Computed values

hexagonal ScPbPI2 (P-6m2, hexagonal) was studied in r2SCAN+rVV10, where its orientationally averaged effective hole mass (harmonic average) equals 1.080 m_e. rhombohedral cesium platinum sulfide (CsPt2S3) (R-3m, rhombohedral) was studied in DFT-r2SCAN, where its orientationally averaged effective hole mass (harmonic average) equals 1.338 m_e. Within PBEsol+D3(BJ), Li3Ag2F5 (Immm) (+1.6% biaxial strain in the (001) plane) is found to have an orientationally averaged effective hole mass (harmonic average) of 2.485 m_e. Within WC, cubic vanadium cobalt silicide (VCoSi) (F-43m, cubic) (-3% biaxial strain parallel to (001)) is found to have an orientationally averaged effective hole mass (harmonic average) of 0.619 m_e. Within PBE+D3(BJ), Al8Se5S3 (P3m1) is found to have an orientationally averaged effective hole mass (harmonic average) of 0.488 m_e. rhombohedral scandium bismuth aluminum oxide (ScBi2AlO6) (R3, rhombohedral) was studied in LAK (remark: doubtful), where its orientationally averaged effective hole mass (harmonic average) equals 2.042 m_e. orthorhombic HfGeO4 (Cmmm, orthorhombic) was studied in TPSS, where its orientationally averaged effective hole mass (harmonic average) equals 1.672 m_e. HfTiSi2O8 (Immm) was studied in DFT-PBE, where its orientationally averaged effective hole mass (harmonic average) equals 1.932 m_e. Within rSCAN, a free-standing 2D crystal of indium sulfide (InS) (biaxially strained in plane by +0.5%) is found to have an orientationally averaged effective hole mass (harmonic average) of 0.526 m_e. Within DFT-PBEsol, rhombohedral scandium oxide (Sc2O3) (R3m, rhombohedral) is found to have an orientationally averaged effective hole mass (harmonic average) of 0.954 m_e. Within optB88-vdW, orthorhombic Cs2PtBr3F3 (Fmm2, orthorhombic) (remark: doubtful) is found to have an orientationally averaged effective hole mass (harmonic average) of 1.115 m_e. Within DFT-PBEsol, YAlN2 (R-3m) (on the lattice of YScN2) is found to have an orientationally averaged effective hole mass (harmonic average) of 0.412 m_e. Within TPSS, β-quartz SiO2 (uniaxial ε_[0001] = +3%, ε⊥ = 0) (remark: doubtful) is found to have an orientationally averaged effective hole mass (harmonic average) of 2.523 m_e. Within mBJ, WMoO4 (P-6m2) is found to have an orientationally averaged effective hole mass (harmonic average) of 0.669 m_e. 2H-Si ((0001) in-plane biaxial strain of +4.5%, no out-of-plane cell relaxation) was studied in DFT (LDA) (remark: doubtful: the gap is so narrow that the bands may be inverted), where its orientationally averaged effective hole mass (harmonic average) equals 0.221 m_e. When unstrained Si (Fd-3m) is measured, the hole mass is 0.5 m_e (single effective mass). 6H-SiC (P6_3mc, hexagonal) (+1.5% biaxial strain parallel to (0001)) was studied in DFT-r2SCAN, where its orientationally averaged effective hole mass (harmonic average) equals 0.484 m_e. In experiments on unstrained SiC (6H, P63mc), the hole mass is 1 m_e (single overall value). tungstenite (WS2) (P6_3/mmc, hexagonal) (uniaxial ε_[11-20] = -2.25%, ε⊥ = 0) was studied in GFN1-xTB (tight binding) (remark: doubtful: it relaxed to a cell whose proportions differ from the given one's by over 8%), where its orientationally averaged effective hole mass (harmonic average) equals 0.668 m_e, its strain energy per atom equals 5.912 meV/atom and its uniaxial tensile stress (negative in compression) equals -5.093 GPa. As measured, WS2 (single layer, P63/mmc) has a hole mass of 0.4 m_e (monolayer, film, 110 K, ARPES). Within DFT-r2SCAN, cubic strontium lead titanium oxide (SrPbTi2O6) (Fm-3m, cubic) (remark: doubtful) is found to have an orientationally averaged effective hole mass (harmonic average) of 1.405 m_e. PbSO3 (P21/m) (+2.25% biaxial strain in the (010) plane, other dimensions held) was studied in DFT-PBEsol, where its orientationally averaged effective hole mass (harmonic average) equals 3.668 m_e, its strain energy per atom equals 5.042 meV/atom and its average of the two in-plane principal stresses (tension taken as positive) equals 2.704 GPa. SnGe3Si2N8 (Pm) (+1.5% uniaxial strain along [100], other dimensions held) was studied in DFT-PBE, where its orientationally averaged effective hole mass (harmonic average) equals 1.810 m_e, its strain energy per atom equals 1.669 meV/atom and its uniaxial tensile stress (negative in compression) equals 3.136 GPa. GeSiO4 (Cc) (-1.6% biaxial strain in the (001) plane) was studied in DFT-PBE (remark: doubtful), where its orientationally averaged effective hole mass (harmonic average) equals 3.559 m_e. Within GFN1-xTB (tight binding), orthorhombic AlB7N8 (Cmm2, orthorhombic) (uniaxially strained by -1% along [100]) (remark: doubtful) is found to have an orientationally averaged effective hole mass (harmonic average) of 1.021 m_e. Within DFT-r2SCAN, Ga4Al3Sb7 (R3m) is found to have an orientationally averaged effective hole mass (harmonic average) of 0.111 m_e. Within r2SCAN+D3(BJ), trigonal In2Ga6Se5S3 (P3m1, trigonal) (uniaxially strained by +1.6% along [11-20]) is found to have an orientationally averaged effective hole mass (harmonic average) of 0.310 m_e. Within DFT-PBE, tetragonal cesium lithium bismuth chloride (Cs2LiBiCl6) (P4/mmm, tetragonal) is found to have an orientationally averaged effective hole mass (harmonic average) of 2.348 m_e. Within DFT-PBE, cubic cesium rubidium zirconium chloride (CsRbZrCl6) (F-43m, cubic) (uniaxial ε_[110] = +1.6%, ε⊥ = 0) (remark: doubtful) is found to have an orientationally averaged effective hole mass (harmonic average) of 2.227 m_e. Within DFT-r2SCAN, trigonal Cd5ZnS3Se3 (P3m1, trigonal) is found to have an orientationally averaged effective hole mass (harmonic average) of 0.380 m_e, a VRH shear modulus G of 17.53 GPa, a VRH Young's modulus of 47.75 GPa, a second-order elastic constant C11 of 85.31 GPa and a second-order elastic constant C12 of 44.46 GPa. Within DFT-PBE, Sr2GaTaO6 (I4/m) (-0.5% biaxial strain in the (001) plane) (remark: doubtful) is found to have an orientationally averaged effective hole mass (harmonic average) of 1.582 m_e. tetragonal strontium hafnium titanium oxide (Sr2HfTiO6) (P4/mmm, tetragonal) (uniaxially strained by +3% along [100]) was studied in DFT-PBE, where its orientationally averaged effective hole mass (harmonic average) equals 1.280 m_e. rhombohedral scandium gallium nitride (ScGaN2) (R-3m, rhombohedral) was studied in DFT-PBEsol, where its orientationally averaged effective hole mass (harmonic average) equals 0.631 m_e. Within rev-vdW-DF2, orthorhombic Ga2B2N3As (Pmm2, orthorhombic) (at 2 GPa) is found to have an orientationally averaged effective hole mass (harmonic average) of 0.989 m_e. Li2ZrSeO6 (R3) was studied in DFT-PBEsol (remark: doubtful), where its orientationally averaged effective hole mass (harmonic average) equals 2.633 m_e.